Computed values

Compound, Symmetry, Case, Theory, Remark, top zone-centre optical mode [1/cm], experiment
2H-LiNbS2, -, under uniaxial strain of -3.6% in the [11-20] direction, DFT (PBE), without LO-TO splitting, 450, -
WMoS2Te2, P-6m2, at 2 GPa, MACE-MPA-0+D3(BJ) (machine-learned potential), without LO-TO splitting, 413, -
FeNi2, "I4/mmm, No. 139", -, MEAM (force field), without LO-TO splitting, 281, -
antifluorite dirubidium telluride, "Fm-3m, No. 225", -, DFT (PBE), without LO-TO splitting, 77, -
Tl3BiSe3, "R3m, No. 160", -, SevenNet-l3i5 (machine-learned potential), without LO-TO splitting, 173, -
ZrMoN2, "P-6m2, No. 187", -, PET-OMAD-S (machine-learned potential), without LO-TO splitting, 592, -
zinc silicon nitride, "P3m1, No. 156", "(0001) biaxial strain, ε∥ = +3.6%, ε⊥ = 0", DFT (PBEsol), without LO-TO splitting, 946, -
zinc-blende indium(III) phosphide, -, ε_biax = -1% in the (001) plane, GFN1-xTB (tight binding), without LO-TO splitting, 338, "unstrained InP (zincblende, F-43m): highest zone-centre phonon = 308.2 cm⁻¹ (4.2 K, quoted from earlier work)"
RuPdCo2Ge4, "Pm, No. 6", -, PET-OMat-S (machine-learned potential), without LO-TO splitting, 286, -
WMo, "Cmmm, No. 65", under uniaxial strain of -1.6% in the [001] direction, DFT (PBE), without LO-TO splitting, 252, -
BaPbF4, "R-3m, No. 166", -, SevenNet-l3i5 (machine-learned potential), without LO-TO splitting, 287, -
wurtzite GaN, P63mc, +0.8% biaxial strain in the (10-10) plane, DFT (PBE), without LO-TO splitting, 642, "unstrained GaN (P63mc): highest zone-centre phonon = 692 cm⁻¹ (300 K, inelastic x-ray scattering)"